Calculated properties

[rVV10] triclinic C₂H₇N₃Se₂ [No. 2] (remark: doubtful): hole conductivity effective mass (directional harmonic mean) = 3.053 m₀
[PBEsol+DMFT] Pt4NiAl2Si3 [Amm2]: calculated energy gap = 0.00 eV
[r2SCAN] RaSr2Pb6As6 [P-31m]: volumetric mass density = 7.236 g/cc, average distance from each atom to its closest neighbor = 2.963 Å, lattice constant a = 9.009 Å, c-axis length = 6.837 Å, average distance from the Pb site to its 4 nearest neighbors = 3.032 Å
[rVV10] orthorhombic C₅H₇I₂N₅ [No. 62]: electron effective mass = 2.68 m₀
[r2SCAN] W [Pm-3n]: mean atomic volume = 16.2 Å³/atom; vs observed: volume = 16.42 Å³/atom (diffraction)
[PBEsol] tetragonal hafnium silver fluoride (HfAgF₆) [No. 123], ordered P4/mmm structure with 33% unlike-atom pairs: mean atomic volume = 19.7 Å³/atom
[HSEsol] Co2NiSn [P4/mmm], on the lattice of Co2NiGa: magnetic moment per atom = 0.85 μB per atom
[PET-OMat-S (machine-learned potential)] NpTe [Fm-3m]: compression modulus = 59 GPa; vs observed: bulk modulus = 62 GPa
[PET-OMAD-S (machine-learned potential)] monoclinic hafnium zirconium molybdenum oxide (HfZrMo₄O₁₆) [No. 6], under biaxial strain of +0.8% in the (001) plane: mean atomic volume = 18.1 Å³/atom
[PET-OMat-S (machine-learned potential)] tetragonal intermetallic Ru₈Cu [No. 139]: Hill shear modulus = 147.9 GPa, E_VRH = 373.7 GPa, C11 = 466.4 GPa, C12 = 126.2 GPa, C13 = 195.8 GPa, C33 = 403.2 GPa
[r2SCAN] monoclinic cadmium gallium oxide (CdGa₄O₇) [No. 15]: lattice constant a = 12.97 Å, b = 9.127 Å, c-axis length = 5.610 Å, volumetric mass density = 5.202 g/cc, average distance from each atom to its closest neighbor = 1.868 Å, lattice angle β of the conventional cell = 104.6 deg
[EV93] MnPd [P4/mmm], +1% biaxial strain in the (001) plane (remark: not the ground state): mean density of states in a window of roughly ±0.2 eV centred on E_F = 0.386 states/eV per atom, Fermi velocity averaged over the Fermi surface = 6.482 10⁵ m/s, spin polarization around the Fermi energy = -34.59 %, largest local magnetic moment (spin contribution) = 3.963 μ_B; vs observed: unstrained MnPd (CuAuI type, P4/mmm): ordered moment = 4.4 μB (for Mn, 298 K, neutron diffraction)
[GFN1-xTB (tight binding)] orthorhombic cobalt nickel silicide (CoNi₃Si₄) [No. 26], under biaxial strain of -1.5% in the (001) plane (remark: doubtful: it relaxed to a cell whose proportions differ from the given one's by over 8%): mean atomic volume = 13.1 Å³/atom
[vdW-DF-cx] Ta7Ni [Pm-3]: mean density of states in a window of roughly ±0.2 eV centred on E_F = 1.233 states/eV per atom
[PET-MAD-S 1.6 (machine-learned potential)] ZrMoSi2C4 [P3m1], P3m1 order with 30% unlike pairs: mean atomic volume = 12.4 Å³/atom
[LDA] monoclinic gallium scandium nitride (Ga₂Sc₃N₅) [No. 12]: calculated E_g^dir = 1.403 eV
[PET-OMat-S (machine-learned potential)] trigonal intermetallic Co₅Al₃ [No. 156]: ΔH_f = -0.06 eV/atom
[MACE-MPA-0 (machine-learned potential)] hexagonal intermetallic Zr₂FeAl₃ [No. 194] (remark: not the ground state): C44 = 75.56 GPa, VRH Poisson's ratio = 0.282, speed of sound (longitudinal, polycrystalline) = 6.259 km s⁻¹, aggregate shear-wave velocity V_S = 3.450 km s⁻¹, Debye temperature from elastic constants = 449.3 K
[PBEsol+D3] MgZnSe2 [P3m1]: compression modulus = 63 GPa
[r2SCAN] wurtzite magnesium sulphide: ΔH_f = -1.67 eV/atom; vs observed: MgS (Fm-3m): formation enthalpy = -346 kJ/mol (298.15 K)
[HSE06] Re3FePdNi3 [P4mm], on the lattice of Co3FePdNi3: magnetic moment per atom = 0.55 μB per atom
[LDA] La [I4/mmm]: mean atomic volume = 32.1 Å³/atom; vs observed: La (Fm-3m): volume = 37.13 Å³/atom (diffraction)
[LDA] trigonal magnesium cadmium zinc sulfide (MgCd₃Zn₂S₆) [No. 156], -3% equibiaxial strain in (112̄0), other strain components zero: hole conductivity effective mass (directional harmonic mean) = 0.510 m₀
[rVV10] orthorhombic CCl₂F₃I [No. 64]: hole conductivity effective mass (directional harmonic mean) = 1.294 m₀
[HSE06] orthorhombic cobalt gallium oxide (CoGa₂O₆) [No. 58], ↑↓↑↓ spin stacking of (001) planes: magnetic moment per atom = 0.00 μB per atom
[r2SCAN-L] tetragonal hafnium zirconium nitride (Hf₄ZrN₄) [No. 87]: mean density of states in a window of roughly ±0.2 eV centred on E_F = 0.422 states/eV per atom
[r2SCAN] cubic intermetallic MnPt₂Sn [No. 225]: volumetric mass density = 14.15 g/cc, average distance from each atom to its closest neighbor = 2.780 Å, lattice constant a = 6.421 Å, average distance from the Pt site to its 8 nearest neighbors = 2.780 Å
[r2SCAN] cubic Ba₂ZnSeO₆ [No. 225] (remark: doubtful: the gap is so narrow that the bands may be crossed or inverted): calculated energy gap = 0.08 eV
[PBEsol] B4N3P [Amm2]: aggregate shear-wave velocity V_S = 8.764 km s⁻¹, Debye temperature from elastic constants = 1479 K
[MACE-MPA-0 (machine-learned potential)] monoclinic aluminum scandium indium nitride (AlSc₂InN₄) [No. 10]: compression modulus = 208 GPa
[MVS] triclinic Ge₄RuP₄ [No. 1] (remark: doubtful): electron effective mass = 0.27 m₀
[rVV10] monoclinic C₂₆H₁₆O₂ [No. 14] (remark: doubtful: the cell isn't fully relaxed): mean atomic volume = 9.6 Å³/atom; vs observed: volume = 10.26 Å³/atom (296 K, diffraction)